{"formula": "Hf2Ti2Pd", "sg": "I4/mmm", "case": "ISPIN = 1", "xc": "r²SCAN", "atomic volume [Å³/atom]": 18.4}
{"formula": "C14 TiMn2", "xc": "r²SCAN", "atomic volume [Å³/atom]": 14.2, "experiment": "volume = 13.27 Å³/atom (diffraction)"}
{"formula": "Hg2Ti4N3", "sg": "R-3m", "xc": "r²SCAN", "atomic volume [Å³/atom]": 12.8}
{"formula": "Ba6ScTaTc4O18", "sg": "P63mc", "xc": "r²SCAN", "atomic volume [Å³/atom]": 13.6}
{"formula": "YAgTe2", "sg": "P3m1", "case": "ISPIN = 1", "xc": "r²SCAN+rVV10", "atomic volume [Å³/atom]": 31.3}
{"formula": "C2O4N4S3", "sg": "C2/c", "xc": "HSE06+D3", "atomic volume [Å³/atom]": 15.3, "experiment": "volume = 15.61 Å³/atom (293 K, diffraction)"}
{"formula": "Sr3Au2O4", "sg": "P4/nmm", "xc": "r²SCAN", "atomic volume [Å³/atom]": 19.7}
{"formula": "NiSc3O6", "sg": "Pa-3", "xc": "r²SCAN+U", "atomic volume [Å³/atom]": 11.4}